DFT results

Compound	Symmetry	System	Theory	Remark	Result	observed
tetragonal ordered Mg0.5Zn0.5O	P-4m2, no. 115	(110) in-plane biaxial strain of -0.8%	PBE+D3(BJ)	-	hole conductivity effective mass (directional harmonic mean) 0.804 m_e; total energy per atom referenced to zero strain 0.550 meV/atom; avg. in-plane stress (+ = tension) -0.835 GPa	-
hexagonal zinc(II) sulfide	P63mc, no. 186	(0001) in-plane biaxial strain of +1%	PBEsol	-	strain component in the direction normal to (0001) -0.649 %	-
tetragonal Ge2InO6Ta	P4/mmm, no. 123	-	vdW-DF-cx	-	electron band mass 0.28 m_e	-
Cd4SSe2Te	Pm	+2.25% biaxial strain in the (010) plane, other dimensions held	PBEsol	-	mean nearest-neighbour distance 2.640 angstrom; d_min(Te–first shell) 2.801 angstrom; largest Te–ligand distance in the first coordination shell 2.836 angstrom	-
CuSe	Fm-3m	-	PET-MAD-S 1.6 (machine-learned potential)	-	energy relative to the P63/mmc phase 91.37 meV/atom	-
orthorhombic tridymite (silicon dioxide)	C2221, no. 20	-1.2% strain applied along the [100] axis	MACE-MPA-0 (machine-learned potential)	-	volume per atom 15.6 A^3/atom	unstrained SiO2 (C2221): volume = 15.08 Å³/atom (diffraction)
orthorhombic Mn-Fe-Sn compound Mn5FeSn2	Amm2, no. 38	lattice fixed to that of Mn5FeGe2	r²SCAN	-	electronic density of states near the Fermi level (within about 0.2 eV) 0.693 states/eV per atom; spin polarization ratio near the Fermi energy -30.93 %; maximum atom-resolved spin moment 3.346 Bohr magnetons	-
tetragonal perovskite O3PbV	-	AFM stacking of FM (110) layers	PBEsol	-	maximum atom-resolved spin moment 0.624 Bohr magnetons; energy relative to the ferromagnetically initialized configuration -16.33 meV per V atom	-
rhombohedral ordered HgSe0.4Te0.6	R-3m, no. 166	-	LDA	-	theoretical bandgap energy 0.00 eV	-
cubic perovskite CsCdF3	Pm-3m	+3.6% uniaxial strain along [001]	PBEsol+D3(BJ)	-	electron band mass 0.40 m_e	-
InGaSeTe2	R3m	-	LDA	-	electronic density of states near the Fermi level (within about 0.2 eV) 0.449 states/eV per atom	-
rhombohedral ordered Mg0.4Zn0.6S	R3m, no. 160	(0001) in-plane biaxial strain of -3%	PBEsol	-	volume per atom 19.7 A^3/atom	-
rhombohedral indium gallium aluminum oxide InGa2AlO6	R3, no. 146	-	r²SCAN	doubtful: it includes the strain energy of another functional's geometry	formation energy from the elements -2.26 eV per atom	-
cubic Ru-Ni-Ga compound RuNi2Ga	Fm-3m, no. 225	-	PBE	-	electronic density of states near the Fermi level (within about 0.2 eV) 1.438 states/eV per atom; Fermi velocity averaged over the Fermi surface 1.621 10⁵ m/s; spin polarization ratio near the Fermi energy -44.96 %; maximum atom-resolved spin moment 0.718 Bohr magnetons	-
trigonal calcium digermanide	P-3m1, no. 164	-	PBE+D3	doubtful: it includes the strain energy of another functional's geometry	energy relative to the R-3m phase 14.91 meV/atom	-
monoclinic AlBP2	C2/m, no. 12	-1% strain applied along the [010] axis	rev-vdW-DF2	-	theoretical bandgap energy 0.00 eV	-